DFT results

DFT (PBEsol) gives Al1 In2 O6 Y1 [R3, No. 146] a density of 6.233 g/cm³, a mean distance to the nearest neighbour of 2.004 Å, a lattice constant a of 5.415 Å, a lattice constant c of 13.90 Å and a mean distance from the Y site to its 6 nearest neighbours of 2.280 Å.
DFT (PBE) gives Ir1 Ru4 [I4/mmm, No. 139] a density of 14.20 g/cm³, a mean distance to the nearest neighbour of 2.681 Å, a lattice constant a of 2.699 Å, a lattice constant c of 19.14 Å and a mean distance from the Ir site to its 12 nearest neighbours of 2.715 Å.
DFT (PBEsol) gives Ba1 Fe1 Hf1 O4 [I4mm, No. 107] a density of 7.870 g/cm³, a mean distance to the nearest neighbour of 2.053 Å, a lattice constant a of 3.725 Å, a lattice constant c of 13.25 Å and a mean distance from the Fe site to its 4 nearest neighbours of 1.863 Å.
DFT (PBEsol) predicts that ordered CdS$_{0.5}$Te$_{0.5}$ [Cm, No. 8] has a density of 6.622 g/cm³, a mean distance to the nearest neighbour of 2.696 Å, a lattice constant a of 7.362 Å, a lattice constant b of 3.907 Å, a lattice constant c of 7.299 Å and a β of the conventional cell of 113.3 °.
DFT (PBEsol) predicts that YPtBi [F-43m] has a density of 11.13 g/cm³, a mean distance to the nearest neighbour of 2.880 Å, a lattice constant a of 6.650 Å and a mean distance from the Y site to its 4 nearest neighbours of 2.880 Å. In the lab, YPtBi (F-43m) shows a = 6.65 Å (half-Heusler, powder X-ray diffraction).
DFT (PBEsol) predicts that Br4 Ge1 Mg4 [P$\bar{4}$3m, No. 215] has a density of 3.107 g/cm³, a mean distance to the nearest neighbour of 2.735 Å, a lattice constant a of 6.395 Å and a mean distance from the Mg site to its 5 nearest neighbours of 2.791 Å.
r2SCAN meta-GGA predicts that NbAs [I41md] has a density of 7.921 g/cm³, a mean distance to the nearest neighbour of 2.624 Å, a lattice constant a of 3.457 Å, a lattice constant c of 11.78 Å and a mean distance from the As site to its 6 nearest neighbours of 2.628 Å. Experimentally, NbAs (I41md) has a density of 7.93 g/cm³ (tetragonal) and a = 3.449, c = 11.665 Å.
r2SCAN meta-GGA predicts that Au5 Sr1 [P6/mmm, No. 191] has a density of 13.89 g/cm³, a mean distance to the nearest neighbour of 2.900 Å, a lattice constant a of 5.670 Å and a mean distance from the Sr site to its 18 nearest neighbours of 3.526 Å. Experimentally, it has a = 5.627, c = 4.616 Å (diffraction).
DFT (PBEsol) predicts that cubic K2TeCl6 [Fm-3m] has a density of 2.715 g/cm³, a mean distance to the nearest neighbour of 2.762 Å, a lattice constant a of 10.08 Å and a mean distance from the Te site to its 6 nearest neighbours of 2.533 Å. In the lab, it shows a = 10.16 Å (K2PtCl6 type (J1_1)). In the lab, K2TeCl6 (phase not stated) shows a density of 2.645 g/cm³.
DFT (PBEsol) gives Co1 Ru1 [R$\bar{3}$m, No. 166] a density of 11.02 g/cm³, a mean distance to the nearest neighbour of 2.499 Å, a lattice constant a of 2.599 Å, a lattice constant c of 24.74 Å and a mean distance from the Co site to its 12 nearest neighbours of 2.549 Å.
r2SCAN meta-GGA gives Cd1 Cu1 [Pm$\bar{3}$m, No. 221] a density of 9.339 g/cm³, a mean distance to the nearest neighbour of 2.729 Å, a lattice constant a of 3.151 Å and a mean distance from the Cu site to its 8 nearest neighbours of 2.729 Å.
DFT (PBEsol) predicts that WZ InAs has a density of 5.585 g/cm³, a mean distance to the nearest neighbour of 2.634 Å, a lattice constant a of 4.296 Å, a lattice constant c of 7.058 Å and a mean distance from the As site to its 4 nearest neighbours of 2.636 Å. Measurements on it find a = 4.274 Å (wurtzite). Measurements on InAs (F-43m) find a density of 5.5 g/cm³ (solid at its melting point).
r2SCAN meta-GGA predicts that Co3 Mn1 Ni1 [R3m, No. 160] has a density of 8.434 g/cm³, a mean distance to the nearest neighbour of 2.483 Å, a lattice constant a of 2.560 Å, a lattice constant c of 30.23 Å and a mean distance from the Mn site to its 12 nearest neighbours of 2.546 Å.
DFT (PBE) predicts that In2O3 [R-3] has a density of 6.619 g/cm³, a mean distance to the nearest neighbour of 2.144 Å, a lattice constant a of 5.606 Å, a lattice constant c of 15.36 Å and a shortest distance from In to another atom of 2.127 Å. When In2O3 (D5_3, Ia-3) is measured, the density is 7.179 g/cm³.
rVV10 gives Mo2 S10 Sn2 Zr1 [P$\bar{3}$m1, No. 164] a density of 4.354 g/cm³, a mean distance to the nearest neighbour of 2.543 Å, a lattice constant a of 3.570 Å, a lattice constant c of 29.07 Å and a mean distance from the Zr site to its 6 nearest neighbours of 2.562 Å.
DFT (PBEsol) predicts that rock salt KF has a density of 2.593 g/cm³, a mean distance to the nearest neighbour of 2.650 Å, a lattice constant a of 5.299 Å and a mean distance from the F site to its 6 nearest neighbours of 2.650 Å. When KF (Fm-3m) is measured, the density is 2.48 g/cm³ (NaCl type, 293 K) and a = 5.33 Å.
DFT (PBEsol) gives Cd2 Th1 [P6/mmm, No. 191] a density of 10.32 g/cm³, a mean distance to the nearest neighbour of 3.051 Å, a lattice constant a of 5.024 Å, a lattice constant c of 3.363 Å and a mean distance from the Cd site to its 3 nearest neighbours of 2.900 Å. In the lab, it shows a = 5.005, c = 3.514 Å (AlB2 type).
r2SCAN meta-GGA gives C1 Ge7 [Pmn2$_{1}$, No. 31] a density of 5.439 g/cm³, a mean distance to the nearest neighbour of 2.236 Å, a lattice constant a of 3.821 Å, a lattice constant b of 12.60 Å, a lattice constant c of 6.600 Å and a mean distance from the C site to its 4 nearest neighbours of 2.152 Å.
r2SCAN meta-GGA gives TiGa [P4/nmm] a density of 5.994 g/cm³, a mean distance to the nearest neighbour of 2.820 Å, a lattice constant a of 2.837 Å, a lattice constant c of 8.095 Å and a mean distance from the Ga site to its 12 nearest neighbours of 2.840 Å.
DFT (PBEsol) gives RuSi2 [Fm-3m] a density of 5.849 g/cm³, a mean distance to the nearest neighbour of 2.438 Å, a lattice constant a of 5.631 Å and a mean distance from the Ru site to its 8 nearest neighbours of 2.438 Å.
DFT-LDA predicts that Au1 Co1 Tl3 [P3m1, No. 156] has a density of 14.04 g/cm³, a mean distance to the nearest neighbour of 2.736 Å, a lattice constant a of 4.626 Å, a lattice constant c of 5.546 Å and a mean distance from the Tl site to its first shell of neighbours of 2.961 Å.
DFT (PBE) predicts that K1 O6 Sc1 Sn2 [Amm2, No. 38] has a density of 5.019 g/cm³, a mean distance to the nearest neighbour of 2.114 Å, a lattice constant a of 8.145 Å, a lattice constant b of 5.711 Å, a lattice constant c of 5.938 Å and a mean distance from the Sn site to its 4 nearest neighbours of 2.046 Å.
r2SCAN meta-GGA gives cubic vacancy-ordered double perovskite Rb$_{2}$SnI$_{6}$ a density of 4.359 g/cm³, a mean distance to the nearest neighbour of 3.157 Å, a lattice constant a of 11.70 Å and a mean distance from the I site to its first shell of neighbours of 2.877 Å. Experimentally, it has a = 11.6 Å (K2PtCl6 type).
DFT (PBEsol) gives HfScAuGa [F-43m] a density of 10.94 g/cm³, a mean distance to the nearest neighbour of 2.891 Å, a lattice constant a of 6.676 Å and a mean distance from the Hf site to its 8 nearest neighbours of 2.891 Å.